Formula & Space group & System & Theory & Remark & Result & observed \\
\hline
theta-TaN & P-6m2 & - & r²SCAN & - & width of the hyperbolic range of photon energy 0.00 eV; lightness L* 70; plasmonic quality −ε1/ε2 at 633 nm 0.00; reflectance at 633 nm 41 % & - \\
NaInTe & Cmcm & - & r2SCAN+rVV10 & - & volume 31.3 Å³/atom & - \\
InOF & Fddd & - & r2SCAN+rVV10 & - & volume 12.5 Å³/atom & volume 12.48 Å³/atom (diffraction) \\
Li2Sr2H5Cl & P4mm & - & r²SCAN & - & energy of formation -0.86 eV/atom & - \\
SrRh3As & P4mm & - & PBE & - & density 8.35 g/cm³; energy above competing phases 31 meV/atom; cohesive energy 4.80 eV/atom; states at Fermi level 0.86 per eV per atom & - \\
Lu2Au3Hg & P4mm & - & r²SCAN & - & energy above competing phases 0 meV/atom; states at Fermi level 0.23 per eV per atom & - \\
SrZn(SeCN)4 & I-4c2 & - & r²SCAN & - & volume 23.8 Å³/atom & - \\
In2SbTe2 & I4/mmm & - & r²SCAN & - & density 6.70 g/cm³; energy above competing phases 94 meV/atom; cohesive energy 2.67 eV/atom; states at Fermi level 0.46 per eV per atom & - \\
NaC3 & P-3m1 & - & phonons alone in PBEsol, at 300 K & - & mean free path of electrons at 300 K 16.1 nm & - \\
SrPt2Al2 & I4/mmm & wavelength: 633, thickness: 10 & PBEsol & - & mean absorption of a small sphere in water from 700 to 1350 nm 4.3 μm² per μm³; mean ε2 of the transitions between bands from 800 to 2500 nm 31.8 & - \\
SrCuGe & P63/mmc & - & r²SCAN & - & volume 23.4 Å³/atom & - \\
Al2ZrTe4Br2 & P-3m1 & - & r2SCAN+D4 & - & energy of formation -0.92 eV/atom & - \\
YSc2I4Br2 & P-3m1 & - & r2SCAN+rVV10 & the magnetic order is undecided & net moment 0.11 μB/atom & - \\
NbVO2(PO4)2 & P4/n & - & r2SCAN+rVV10 & - & density 3.84 g/cm³; energy above competing phases 15 meV/atom; cohesive energy 5.97 eV/atom & - \\
K2Ta2NiAs4 & C222 & - & HSE06 & - & computed least direct gap 1.03 eV & - \\
Lu2O2IBr & Pmm2 & - & rev-vdW-DF2 & - & net moment 0.00 μB/atom & - \\